First-principles data

Q: What does HSE06 give for In2Al2PSb2As [C2]?
A: The V/N is 28 Å³ per atom.

Q: What does r2SCAN give for NbRuIr2 [P4/mmm]?
A: The V/N is 15 Å³ per atom.

Q: What does PET-OMAD-S (machine-learned potential) give for AlB2N3 [Imm2] (-0.5% [010] uniaxial strain)?
A: The V/N is 7 Å³ per atom.

Q: What does AM05 give for LiAgSc2S4 [I-4]?
A: The V/N is 23 Å³ per atom.

Q: What does HSE06 give for LaIn2AuO6 [P-1]?
A: The V/N is 14 Å³ per atom.

Task: estimate the r²SCAN+rVV10 result for SrTa2S5O [Cm].
Answer: V/N 22 Å³ per atom

As measured, unstrained PtSi (Pnma) has a volume of 14.95 Å³/atom (diffraction).
Task: estimate the LDA result for MnP-type platinum silicide (+2% [001] uniaxial strain).
Answer: V/N 15 Å³ per atom

Q: What does LC-ωPBE give for Pb5SnS4Se2 [P-3m1]?
A: The V/N is 27 Å³ per atom.

Q: What does LDA give for Si2GeSn [Fmm2] (pressure: 1 GPa)?
A: The V/N is 24 Å³ per atom.

Task: estimate the PBEsol result for Sc2TiN3 [Immm].
Answer: V/N 10 Å³ per atom

Task: estimate the HISS result for Ti2WIn [P4/mmm].
Answer: V/N 17 Å³ per atom

Task: estimate the SevenNet-l3i5 (machine-learned potential) result for KLi2PO3S [Cm].
Answer: V/N 15 Å³ per atom